Simulation summary

YAgTe2 (P-3m1)
functional: HSE06
calculated band-gap energy: 1.23 eV

zinc-blende BP (F-43m), -2.4% uniaxial strain along [001], other dimensions held
functional: SCAN0
calculated band-gap energy: 2.40 eV
observed: unstrained BP (F-43m): band gap 2.1 eV

Cs3Rb5Te4 (Pm)
functional: PBEsol
remark: without LO-TO splitting
highest optical phonon frequency at Γ: 96 cm^-1

MnCuZn6 (P4/mmm), +2% biaxial strain parallel to (001)
functional: mTASK
remark: doubtful
spin polarization P close to the Fermi level: -19.42 %

Y2AlGaW2O12 (P-3)
functional: PBEsol
remark: without LO-TO splitting
highest optical phonon frequency at Γ: 895 cm^-1

YHfZr2N (P4/mmm)
functional: mBEEF
DOS near EF (about ±0.2 eV): 0.945 states/eV per atom

kotulskite (PdTe) (P63/mmc), (0001)-plane biaxial strain: +1%, cell clamped out of plane
functional: PBEsol
remark: without LO-TO splitting
highest optical phonon frequency at Γ: 183 cm^-1

Y3Ag2Ga (P4/mmm)
functional: r²SCAN
volumetric mass density: 6.512 g/cc
average nearest-neighbor distance: 3.115 angstrom
unit-cell edge length a: 3.594 angstrom
unit-cell parameter c: 10.90 angstrom
average Ag-site bond length (8 nearest neighbors): 3.139 angstrom

GaAl2PBi2 (P3m1)
functional: HSE06
calculated band-gap energy: 0.00 eV

HfSe2 (R-3m), +3% biaxial strain in the (0001) plane, other dimensions held
functional: HSE06+D3
remark: doubtful: two programs disagree under rev-vdW-DF2
calculated band-gap energy: 1.48 eV
observed: unstrained HfSe2 (1T octahedral layered, P-3m1): band gap 1.13 eV

Ba3CoO6 (C2/m)
functional: r²SCAN
remark: without LO-TO splitting
highest optical phonon frequency at Γ: 653 cm^-1

AuGaSSe (I212121)
functional: PBEsol
remark: without LO-TO splitting
highest optical phonon frequency at Γ: 327 cm^-1

SrCoSi (P4/nmm)
functional: HSE06
DOS near EF (about ±0.2 eV): 0.390 states/eV per atom
G_Hill: 32.47 GPa
E_Hill: 77.10 GPa
elastic modulus C11: 150.7 GPa
elastic modulus C12: 15.26 GPa
elastic modulus C13: 17.27 GPa

Hf2PdAg3 (P4mm)
functional: LDA
DOS near EF (about ±0.2 eV): 0.479 states/eV per atom

ZrPd2Au (I4/mmm)
functional: r2SCAN+SOC
formation energy: -0.77 eV/atom

GeCu2O4 (Fddd), -1% biaxial strain parallel to (110)
functional: r²SCAN
average volume per atom: 10.7 Å³ per atom

SrRhAl4Si2 (P4/mmm)
functional: PBEsol
remark: without LO-TO splitting
highest optical phonon frequency at Γ: 428 cm^-1

LiScNiGe (F-43m), on the lattice of LiScNiSi
functional: PBEsol
average nearest-neighbor distance: 2.559 angstrom
average Ge-site bond length (8 nearest neighbors): 2.559 angstrom

RbHCl2 (I4/mcm)
functional: r2SCAN-L
formation energy: -1.41 eV/atom

Li2Ba2PAs (P-6m2)
functional: HSE06
calculated Eg (direct): 1.613 eV

SrAgZnGa (R3m)
functional: r²SCAN
volumetric mass density: 5.785 g/cc
average nearest-neighbor distance: 2.792 angstrom
unit-cell edge length a: 4.456 angstrom
unit-cell parameter c: 16.56 angstrom
average Ag-site bond length (6 nearest neighbors): 2.717 angstrom

GaAlB2N4 (Amm2), -2.25% biaxial strain parallel to (001)
functional: PET-OMat-S (machine-learned potential)
lowest optical phonon frequency at Γ (imaginary shown as negative): 183.0 cm^-1

Hf2CrN3 (Immm), -1.5% biaxial strain in the (001) plane
functional: OFR2
DOS near EF (about ±0.2 eV): 0.265 states/eV per atom
spin polarization P close to the Fermi level: -20.38 %
maximum local spin moment: 2.589 Bohr magnetons

Ba3La4O9 (R3)
functional: r²SCAN
formation energy: -3.29 eV/atom

TaGa2Co (F222)
functional: MGGAC
calculated band-gap energy: 0.00 eV

Y3Lu5O4 (C2)
functional: PBEsol
DOS near EF (about ±0.4 eV): 0.641 states/eV per atom
G_Hill: 56.02 GPa
E_Hill: 141.2 GPa
Poisson's ratio νH in the Hill approximation: 0.260
polycrystalline P-wave velocity: 4.361 km/s
polycrystalline shear wave velocity: 2.483 km/s

MgLa2HfO6 (R-3)
functional: optB86b-vdW
remark: doubtful: it includes the strain energy of another functional's geometry
formation energy: -3.62 eV/atom

Hg2STe (Pmn21), P = 1.5 GPa
functional: B3PW91
calculated Eg (direct): 0.653 eV

Rb2YH5 (I4mm)
functional: HSE06
calculated band-gap energy: 4.05 eV

WTiSi4 (P4/nmm)
functional: PBEsol
average volume per atom: 13.6 Å³ per atom

Ga2AlSb3 (C2221)
functional: LDA
calculated band-gap energy: 0.58 eV

MgTi2Zn (P4mm)
functional: WC
formation energy: -0.07 eV/atom